{"compound": "YAuIn", "space_group": "P-62m", "method": "r2SCAN", "percentage change in lattice constant a for a volume change of 1%": 0.28, "Δc/c0 in percent at a ΔV/V0 of 1%": 0.45}
{"compound": "D023 HfAl3", "space_group": "I4/mmm", "experimental value": "resistivity 16.8 μΩ cm (293 K)", "method": "r2SCAN", "ρa(300 K) [μΩ cm]": 9.2, "electrical resistivity along the c axis at 300 K [μΩ cm]": 19}
{"compound": "In2SnSe", "space_group": "I-42d", "method": "r²SCAN + spin-orbit coupling", "remark": "The undoped crystal's own electrons and holes change the coefficient by 10 μV/K or more up to 10¹⁹ per cm³ at 300 K, up to 10²⁰ at 600 K and up to 10²⁰ at 900 K, and the second set's often at heavier doping and lower temperature too. Those values, of which some even have their sign reversed, hang on the gap, and on giving electrons and holes the same relaxation time. r2SCAN can close a real gap", "300 K conductivity-to-relaxation-time ratio (undoped) [×10¹⁸ per Ω m s]": 0.69, "600 K conductivity-to-relaxation-time ratio (undoped) [×10¹⁸ per Ω m s]": 1.7, "900 K conductivity-to-relaxation-time ratio (undoped) [×10¹⁸ per Ω m s]": 3.1}
{"compound": "Mn", "space_group": "P4132", "experimental value": "Mn (I-43m): bulk modulus 131 GPa (powder, X-ray diffraction in a diamond anvil cell to 42 GPa)", "method": "r2SCAN", "remark": "In frozen waves, with the same functional and other k-points, the mode nearest to the one at 271 cm⁻¹ lies at 258, so that frequency is doubtful", "wavenumber shift per unit pressure of the highest-lying mode [cm-1/GPa]": 4.7, "Gruneisen parameter of the highest phonon mode": 1.17, "minimum mode Grüneisen parameter for frequencies at or above 50 cm-1": 0.9, "bulk modulus (K) [GPa]": 68}